DFT results

At the r2SCAN+D3(BJ) level, CaSbS3 (space group R-3, #148) shows a mean atomic volume of 26.4 Å^3/atom.
According to HSE, MgHg2STe2 (space group Cm, #8) (1.5 GPa) has a mean atomic volume of 30.2 Å^3/atom.
According to r2SCAN+D3(BJ), Kr (space group Im-3m) has a mean atomic volume of 45.8 Å^3/atom.
At the HSE level, Nb2Mo5W5 (space group P2/c) (-0.5% biaxial strain in the (001) plane) shows a mean atomic volume of 15.8 Å^3/atom.
At the HSE level, Nb6WPd (space group I4/mmm, #139) shows a mean atomic volume of 17.2 Å^3/atom.
According to r²SCAN, MnFe3N4 (space group Amm2, #38) has a mean atomic volume of 9.4 Å^3/atom.
At the r²SCAN level, Sc2Zr3Co2 (space group C2/m, #12) (1.5 GPa) shows a mean atomic volume of 19.3 Å^3/atom.
In experiments on C34H44 (P-1) at ambient pressure, the volume is 8.63 Å³/atom (223 K, diffraction). At the HSE06+D3 level, C34H44 (space group P-1, #2) (1.5 GPa) shows a mean atomic volume of 7.5 Å^3/atom.
According to EAM (force field), Fe5Al6 (space group Immm, #71) ((010) plane strained biaxially by -1%) has a mean atomic volume of 14.7 Å^3/atom.
At the PET-OMat-S (machine-learned potential) level, Zn2SbMn3O8 (space group R-3m) (remark: not the ground state) shows a mean atomic volume of 12.2 Å^3/atom.
At the MACE-MPA-0 (machine-learned potential) level, Ti5Ga (space group Cmmm, #65) shows a mean atomic volume of 16.7 Å^3/atom.
At the PET-OMat-S (machine-learned potential) level, MnFePtNi (space group Pmmm, #47) shows a mean atomic volume of 11.9 Å^3/atom.